Calculated properties

AgCdInSe3 in Cc was studied in hybrid DFT (HSE06), where its theoretical minimum direct energy gap equals 0.91 eV and its theoretical Eg^SOC equals 0.86 eV.
SnPtZr in F-43m, no. 216 was studied in DFT (r2SCAN), where its minimum anti-site pair energy equals 4.32 eV.
Within r2SCAN+rVV10, the (100) surface of BiInS3 in P21/m is found to have an ionization potential (IP) of 6.27 eV.
Within DFT (r2SCAN), Zr2Fe3Ir in P63/mmc is found to have an enthalpy of formation of -0.41 eV per atom.
Within r2SCAN+rVV10, SnBeAg2Se4 in I-4, no. 82 is found to have a B0 of 59 GPa.
Within DFT (r2SCAN), Ba3Ge2O7 in I4/mmm is found to have a B0 of 121 GPa.
Within DFT (r2SCAN), WB26N27 in Cm (remark: the magnetic order is undecided) is found to have a largest site-resolved magnetic moment of 0.35 μB, a net magnetization of 0.02 T and an E(lowest non-FM order) − E(FM) of 0.0 meV per magnetic atom.
Within DFT (PBEsol), CrNb2Ti8Sb5 in I422, no. 97 is found to have a magnetization M of 0.00 μ_B/atom.
Within r2SCAN+rVV10, Pr2CaTe4 in I-42d, no. 122 is found to have a V/N of 31.4 Å³/atom.
Tl2SnCl6 (thallium hexachlorostannate) in Fm-3m, no. 225 was studied in HSE06+D3, where its magnetization M equals 0.00 μ_B/atom.
an ordered Mg0.5Hg0.5Te(11-20) slab in R3m, no. 160 was studied in HSE06, as a correction to r2SCAN+rVV10 (remark: about 0.3 eV more on a face of like energy), where its HSE06-calculated ionization energy (IE) equals 5.61 eV and its E_vac − E_CBM (HSE06, most stable face) equals 4.58 eV.
a Pd2NiTe2(010) slab in Ibam, no. 72 (no spin) was studied in DFT (r2SCAN), where its E_vac − EF equals 4.64 eV.
Within RPBE, the (111) surface of Li3Ca2 in Fdd2 is found to have a RPBE molecular adsorption energy of NH3 of -0.63 eV.
Fe6CoGe in R-3m was studied in DFT (r2SCAN), where its V/N equals 11.8 Å³/atom.
Within DFT (PBEsol), a Hf6CN2(2-1-12) slab in P-31m, no. 162 is found to have an E_surf of 2.12 J m⁻².
Within DFT (PBEsol), CCTO (calcium copper titanium oxide) is found to have a largest site-resolved magnetic moment of 0.53 μB, a net magnetization of 0.00 T and an E(lowest non-FM order) − E(FM) of -18 meV per magnetic atom. Measurements on it find an ordered moment of 1 μB (perovskite-like, powder, for Cu, neutron diffraction).
Hg5Gd in P-62m, no. 189 was studied in DFT (r2SCAN), where its V/N equals 24.1 Å³/atom.
an AlLiTeSe(010) slab in Pna21, no. 33 was studied in r2SCAN+rVV10, where its VBM depth below vacuum (semi-local functional) equals 6.15 eV and its electron affinity χ from a semilocal functional equals 2.98 eV.
CoNi3Si4 in P21/m was studied in r2SCAN-L, where its theoretical density equals 6.01 g cm⁻³ and its density of states at the Fermi level equals 0.28 per eV per atom.
avicennite (dithallium trioxide) (no spin) was studied in DFT (r2SCAN), where its theoretical density equals 10.18 g cm⁻³, its atomisation energy per atom equals 3.32 eV per atom and its density of states at the Fermi level equals 0.048 per eV per atom. In the lab, Tl2O3 (Ia-3) shows a density of 10.11 g/cm³ and a cohesive energy of 3.12 eV per atom (heats of formation).
scheelite-type CaMoO4 in I41/a was studied in hybrid DFT (HSE06), where its theoretical Eg equals 4.87 eV. In experiments on it, the band gap is 3.79 eV (tetragonal scheelite, powder, UV-vis diffuse reflectance).
Within DFT (r2SCAN), ZnNi2Ba in Pmma, no. 51 is found to have an enthalpy of formation of -0.12 eV per atom.
Within DFT (r2SCAN), OsLi3O4 in Cmmm, no. 65 is found to have a largest site-resolved magnetic moment of 0.77 μB, a net magnetization of 0.00 T, a modulus of the electron spin polarization P(EF) of 0.00 % and an E(lowest non-FM order) − E(FM) of -13 meV per magnetic atom.
Ir6VTi5 in Immm, no. 71 was studied in DFT (r2SCAN), where its theoretical density equals 13.56 g cm⁻³, its formation energy with respect to competing phases equals -18 meV/atom, its atomisation energy per atom equals 6.82 eV per atom and its density of states at the Fermi level equals 0.42 per eV per atom.